DFT results

compound	space group	system	method	remark	result	measured
MgPd3	Cmmm	-3.6% uniaxial strain along [001]	DFT-PBE	-	average volume per atom 15.4 Å3/atom	-
monoclinic ZrO2	P21/c	-	DFT-PBE	-	formation enthalpy -3.43 eV per atom	formation enthalpy -258.5 kcal/mol (monoclinic, 298 K)
CuVTeSe	Pmm2	-	RPBE	-	net magnetic moment μ 0.50 μ_B/atom	-
h-ScN	P63/mmc	-	DFT-PBE	doubtful	static ε_r 34.7	ScN (Fm-3m): static permittivity 29.5 (film, spectroscopic ellipsometry)
SiGe3C4	P-43m	-1% strain applied along the [001] axis	GFN1-xTB (tight binding)	-	average volume per atom 12.0 Å3/atom	-
B3N2As	Imm2	-	DFT-PBE	doubtful: the gap is so narrow that the bands may be crossed or inverted	theoretical lowest direct bandgap 0.020 eV	-
La3ScO6	Pm	-	DFT-PBEsol	doubtful: it relaxed to a cell whose proportions differ from the given one's by over 8%	average volume per atom 15.3 Å3/atom	-
IrPt3Si4	Pm	(010) biaxial strain, ε = +2.4%	DFT-r2SCAN	-	average volume per atom 15.1 Å3/atom	-
HfZr3Nb2N6	P3m1	+0.5% biaxial strain in the (0001) plane	DFT-PBEsol	-	out-of-plane strain normal to (0001) -0.457 %	-
BaCaPd4Sb4	I4/mmm	-	PET-OMAD-S (machine-learned potential)	without LO-TO splitting	top zone-centre optical mode 202 1/cm	-
GaTe	-	2D slab, in-plane uniaxial ε = +2%, ⊥ shortest lattice translation	PBEsol+D3(BJ)	-	theoretical lowest direct bandgap 1.994 eV	-
CsCl-type CsAu	-	-	CHGNet 0.3.0 (machine-learned potential)	-	average volume per atom 42.9 Å3/atom	volume 38.71 Å³/atom (diffraction)
PbZrO3	P4mm	-	DFT-r2SCAN	-	avg. NN distance r_NN 2.140 Å; a-axis length 4.138 Å; mean bond length between the Zr site and its 5 nearest neighbours 2.071 Å	-
Al2PAs	R3m	at p = 4 GPa	GW (G0W0@PBE)	-	theoretical lowest direct bandgap 2.946 eV	-
Ag2NiSn	F-43m	-	DFT (LDA)	-	average volume per atom 15.6 Å3/atom	-
Sc2In3AlN6	Fmmm	Fmmm order with 50% unlike pairs	DFT-PBEsol	-	theoretical band gap 0.80 eV	-